Calculated properties

r2SCAN predicts that Y₃InCN in P6₃mc, hexagonal has a ρ_calc of 5.61 g/cm³, a decomposition energy (negative if stable) of 89 meV/atom, an E_coh per atom of 5.51 eV atom⁻¹ and a Fermi-level density of states of 0.38 per eV per atom. HSE06 with spin-orbit coupling where it matters, over all directions gives GaBF₄ in I4̄2m, tetragonal a me* of 0.89 m_e. r2SCAN gives SrPt₂AuB in P4mm, tetragonal a volume per atom of 17.1 Å3/atom. HSE06 gives Cu3Hg2Ga3Ge4Te16 in P-4 a net magnetization of 0.00 μB/atom. r2SCAN gives TiTaVO₆ in P4₂nm, tetragonal a volume per atom of 10.8 Å3/atom. r2SCAN+rVV10 gives Cs₃LiZnGaSb₃ in P6̄, hexagonal a compression modulus of 24 GPa. r2SCAN+rVV10 predicts that Dy₉H₁₁S₈ in R3̄m, rhombohedral has an elastic shear modulus of 70 GPa and a Young modulus of 169 GPa. HSE06 gives BaHfTe3 in Pnma a computed VBM–CBM gap of 0.35 eV. r2SCAN, calibrated gives Rb₄FeCrO₈ in Cm, monoclinic a Mössbauer isomer shift (IS) of iron-57 of -1.01 mm/s. r2SCAN predicts that NbP in I41md has a compression modulus of 195 GPa. As measured, it has a bulk modulus of 207 GPa (synchrotron XRD in a diamond anvil cell). r2SCAN predicts that ordered CdSe₀.₂₅S₀.₇₅ in I4̄2m, tetragonal has a compression modulus of 58 GPa. r2SCAN+rVV10 predicts that RhTe3 in P21/c has a ρ_calc of 7.90 g/cm³, a decomposition energy (negative if stable) of 17 meV/atom and an E_coh per atom of 3.69 eV atom⁻¹.